Computed values

DFT-r2SCAN predicts that Hg8S7Se (P3m1, #156) has a mean atomic volume of 26.5 Å³ per atom.

DFT-HSE06 predicts that Zn3In2O6 (R3m, #160) (+3% equibiaxial strain in (0001)) has a mean atomic volume of 13.2 Å³ per atom.

DFT-r2SCAN gives AgAlS2 (R-3m, #166) a mean atomic volume of 19.7 Å³ per atom. Experiment gives AgAlS2 (P3m1) a volume of 18.14 Å³/atom (diffraction).

DFT-PBEsol predicts that Ca2HfZrSbP3 (Pm) (-0.5% biaxial strain in the (001) plane) has a mean atomic volume of 21.8 Å³ per atom.

r2SCAN+D4 predicts that AgAlSiS4 (I-4, #82) (-0.5% equibiaxial strain in (001)) has a mean atomic volume of 21.6 Å³ per atom.

r2SCAN+D3(BJ) predicts that Mg4ZnCdO6 (C2/m) has a mean atomic volume of 9.9 Å³ per atom.

rVV10 predicts that NiSe2 (P-3m1) (-2.4% biaxial strain in the (0001) plane) has a mean atomic volume of 18.7 Å³ per atom. Measurements on unstrained NiSe2 (Pa-3) find a volume of 17.67 Å³/atom (diffraction).

DFT-PBEsol predicts that Y2Ag3 (I4/mmm, #139) has a mean atomic volume of 21.6 Å³ per atom.

r2SCAN+SOC predicts that Ti4PdAg (Cmmm) has a mean atomic volume of 16.5 Å³ per atom.

DFT (LDA) predicts that CdSnTeO6 (P312, #149) has a mean atomic volume of 12.3 Å³ per atom.

GFN1-xTB (tight binding) predicts that WSeS (P-6m2, #187) (SL with (m, n) = (2, 2)) (remark: doubtful: it relaxed to a cell whose proportions differ from the given one's by over 8%) has a mean atomic volume of 17.9 Å³ per atom.

MACE-MPA-0 (machine-learned potential) gives NaZnCdAlSe3S (P1, #1) a mean atomic volume of 25.9 Å³ per atom.